DFT results

At the rev-vdW-DF2 level, NbTe4V (P-3m1, No. 164) (3/3 superlattice) shows a mass density of 7.066 g/cc, an average nearest-neighbor distance ⟨dNN⟩ of 2.751 angstrom, a unit-cell parameter a of 3.649 angstrom, a lattice parameter c of 40.00 angstrom, a Nb–neighbour distance averaged over the 6 closest atoms of 2.802 angstrom and a V–neighbour distance averaged over the 6 closest atoms of 2.700 angstrom.
According to HSE, AsGeMgSb (P-4, No. 81) (2/2 superlattice) has a mass density of 4.397 g/cc, an average nearest-neighbor distance ⟨dNN⟩ of 2.565 angstrom, a unit-cell parameter a of 6.199 angstrom, a lattice parameter c of 11.54 angstrom, an As–neighbour distance averaged over the 4 closest atoms of 2.557 angstrom and a Sb–neighbour distance averaged over the 4 closest atoms of 2.706 angstrom.
At the r²SCAN level, Ni4RhTi (F-43m, No. 216) shows a mass density of 9.070 g/cc, an average nearest-neighbor distance ⟨dNN⟩ of 2.445 angstrom, a unit-cell parameter a of 6.560 angstrom and a Ni–neighbour distance averaged over the 6 closest atoms of 2.319 angstrom.
According to HSE, As4BeGe2Hg (I-4, No. 82) has a mass density of 6.075 g/cc, an average nearest-neighbor distance ⟨dNN⟩ of 2.369 angstrom, a unit-cell parameter a of 5.652 angstrom, a lattice parameter c of 11.20 angstrom and a Ge–neighbour distance averaged over the 4 closest atoms of 2.448 angstrom.
At the r²SCAN level, ordered Nb2Co2In0.5Ga0.5 (Pmc2_1, No. 26) (2/2 superlattice) shows a mass density of 8.968 g/cc, an average nearest-neighbor distance ⟨dNN⟩ of 2.524 angstrom, a unit-cell parameter a of 3.072 angstrom, a lattice constant b of 13.83 angstrom, a lattice parameter c of 6.903 angstrom and an In–neighbour distance averaged over the 14 closest atoms of 2.967 angstrom.
According to r²SCAN, ordered Al0.5Ga0.5 (C2/m, No. 12) (4/4 superlattice) has a mass density of 4.542 g/cc, an average nearest-neighbor distance ⟨dNN⟩ of 2.711 angstrom, a unit-cell parameter a of 8.359 angstrom, a lattice constant b of 2.807 angstrom, a lattice parameter c of 12.05 angstrom and a ∠(a, c) of the conventional cell of 90.12 °.
According to r²SCAN, AlCuNSr (P4/nmm, No. 129) has a mass density of 4.634 g/cc, an average nearest-neighbor distance ⟨dNN⟩ of 2.179 angstrom, a unit-cell parameter a of 3.769 angstrom, a lattice parameter c of 9.693 angstrom and a mean nearest-neighbour distance of Al of 1.784 angstrom.
According to r2SCAN+D3(BJ), TaSe2 (R-3m) has a mass density of 8.430 g/cc, an average nearest-neighbor distance ⟨dNN⟩ of 2.591 angstrom, a unit-cell parameter a of 3.484 angstrom, a lattice parameter c of 38.10 angstrom and a Se–neighbour distance averaged over the 3 closest atoms of 2.592 angstrom. When TaSe2 (α) is measured, the density is 8.6 g/cm³.
According to r²SCAN, Ge2Ta3Ti3 (R32, No. 155) (1/1 superlattice) has a mass density of 10.47 g/cc, an average nearest-neighbor distance ⟨dNN⟩ of 2.616 angstrom, a unit-cell parameter a of 7.204 angstrom, a lattice parameter c of 8.806 angstrom, a Ti–neighbour distance averaged over the 14 closest atoms of 2.962 angstrom and a Ta–neighbour distance averaged over the 14 closest atoms of 2.955 angstrom.
At the GGA-PBEsol level, Co4Pt2Cu3Ni3 (Pmc21) (2 + 2 superlattice) shows a mass density of 11.87 g/cc, an average nearest-neighbor distance ⟨dNN⟩ of 2.446 angstrom, a unit-cell parameter a of 4.115 angstrom, a lattice constant b of 5.169 angstrom, a lattice parameter c of 13.05 angstrom and a Ni–neighbour distance averaged over the 12 closest atoms of 2.530 angstrom.
At the r²SCAN level, Heusler AlNi2Ta shows a mass density of 10.34 g/cc, an average nearest-neighbor distance ⟨dNN⟩ of 2.570 angstrom, a unit-cell parameter a of 5.935 angstrom and a Ni–neighbour distance averaged over the 8 closest atoms of 2.570 angstrom. As measured, it has a = 5.96 Å.
According to r²SCAN, ordered Hf0.25Zr0.25Ti0.5Ge2 (Pmm2, No. 25) (2/2 superlattice) has a mass density of 7.689 g/cc, an average nearest-neighbor distance ⟨dNN⟩ of 2.638 angstrom, a unit-cell parameter a of 3.718 angstrom, a lattice constant b of 3.728 angstrom, a lattice parameter c of 29.50 angstrom and a Hf–neighbour distance averaged over the 10 closest atoms of 2.864 angstrom.
At the HSE level, chalcopyrite cadmium silicon arsenide shows a mass density of 5.037 g/cc, an average nearest-neighbor distance ⟨dNN⟩ of 2.435 angstrom, a unit-cell parameter a of 5.914 angstrom, a lattice parameter c of 10.95 angstrom and an As–neighbour distance averaged over the 4 closest atoms of 2.507 angstrom. Measurements on it find a density of 5.12 g/cm³ (chalcopyrite, X-ray density, X-ray diffraction) and a = 5.884, c = 10.882 Å (chalcopyrite, 298 K).
At the GGA-PBEsol level, FeCo2Pt2Pd3 (I4mm) (1 + 1 superlattice) shows a mass density of 13.70 g/cc, an average nearest-neighbor distance ⟨dNN⟩ of 2.587 angstrom, a unit-cell parameter a of 3.790 angstrom, a lattice parameter c of 14.90 angstrom, a Pt–neighbour distance averaged over the 12 closest atoms of 2.730 angstrom and a Co–neighbour distance averaged over the 12 closest atoms of 2.603 angstrom.
At the r²SCAN level, CCr2N (P-6m2, No. 187) (1/1 superlattice) shows a mass density of 6.602 g/cc, an average nearest-neighbor distance ⟨dNN⟩ of 2.024 angstrom, a unit-cell parameter a of 2.702 angstrom, a lattice parameter c of 5.170 angstrom, a N–neighbour distance averaged over the 6 closest atoms of 2.023 angstrom and a C–neighbour distance averaged over the 6 closest atoms of 2.029 angstrom.
According to r²SCAN, BCCr4 (P4/nbm, No. 125) (1/1 superlattice) has a mass density of 7.098 g/cc, an average nearest-neighbor distance ⟨dNN⟩ of 2.140 angstrom, a unit-cell parameter a of 5.033 angstrom, a lattice parameter c of 4.263 angstrom, a B–neighbour distance averaged over the 10 closest atoms of 2.158 angstrom and a C–neighbour distance averaged over the 10 closest atoms of 2.142 angstrom.
At the r²SCAN level, Ti2GaN (P63/mmc) shows a mass density of 5.761 g/cc, an average nearest-neighbor distance ⟨dNN⟩ of 2.255 angstrom, a unit-cell parameter a of 3.002 angstrom, a lattice parameter c of 13.26 angstrom and a Ga–neighbour distance averaged over the 12 closest atoms of 2.885 angstrom. As measured, it has a density of 5.73 g/cm³ (hexagonal, calculated from lattice parameters) and a = 3.003 Å (hexagonal).
According to GGA-PBEsol, GaLa3Mg2 (Cmmm, No. 65) has a mass density of 5.251 g/cc, an average nearest-neighbor distance ⟨dNN⟩ of 3.246 angstrom, a unit-cell parameter a of 5.430 angstrom, a lattice constant b of 16.40 angstrom, a lattice parameter c of 3.801 angstrom and a Ga–neighbour distance averaged over the 12 closest atoms of 3.454 angstrom.
At the r²SCAN level, CrMn (Pm-3m, No. 221) (1/1 superlattice) (remark: doubtful) shows a mass density of 6.266 g/cc, an average nearest-neighbor distance ⟨dNN⟩ of 2.640 angstrom, a unit-cell parameter a of 3.049 angstrom, a Cr–neighbour distance averaged over the 8 closest atoms of 2.640 angstrom and a Mn–neighbour distance averaged over the 8 closest atoms of 2.640 angstrom.
At the GGA-PBEsol level, Zr2Mn2Zn6CuHg (R3m) (1 + 1 superlattice) shows a mass density of 8.830 g/cc, an average nearest-neighbor distance ⟨dNN⟩ of 2.596 angstrom, a unit-cell parameter a of 4.992 angstrom, a lattice parameter c of 24.81 angstrom, a Cu–neighbour distance averaged over the 6 closest atoms of 2.422 angstrom and a Hg–neighbour distance averaged over the 6 closest atoms of 2.618 angstrom.
At the GGA-PBEsol level, Cu3FeSe2S2 (Cmm2) (1 + 1 superlattice) shows a mass density of 5.090 g/cc, an average nearest-neighbor distance ⟨dNN⟩ of 2.257 angstrom, a unit-cell parameter a of 7.394 angstrom, a lattice constant b of 7.734 angstrom, a lattice parameter c of 5.346 angstrom and a Se–neighbour distance averaged over the 4 closest atoms of 2.376 angstrom.
At the GGA-PBEsol level, Ag2AlCo4Sn (P4/mmm, No. 123) (1/1 superlattice) shows a mass density of 9.342 g/cc, an average nearest-neighbor distance ⟨dNN⟩ of 2.560 angstrom, a unit-cell parameter a of 4.164 angstrom, a lattice parameter c of 6.123 angstrom, an Al–neighbour distance averaged over the 12 closest atoms of 2.672 angstrom and a Sn–neighbour distance averaged over the 12 closest atoms of 2.738 angstrom.
According to r²SCAN, CrB-type GeY has a mass density of 5.906 g/cc, an average nearest-neighbor distance ⟨dNN⟩ of 2.829 angstrom, a unit-cell parameter a of 4.278 angstrom, a lattice constant b of 10.73 angstrom, a lattice parameter c of 3.958 angstrom and a Ge–neighbour distance averaged over the 2 closest atoms of 2.687 angstrom. Experiment gives GeY (Cmcm) a = 4.262, b = 10.694, c = 3.941 Å (powder, diffraction, on the paper's own axes).
At the r²SCAN level, CoPdSi2 (P2_1/m, No. 11) (1/1 superlattice) shows a mass density of 7.022 g/cc, an average nearest-neighbor distance ⟨dNN⟩ of 2.307 angstrom, a unit-cell parameter a of 5.317 angstrom, a lattice constant b of 3.333 angstrom, a lattice parameter c of 5.912 angstrom and a ∠(a, c) of the conventional cell of 90.82 °.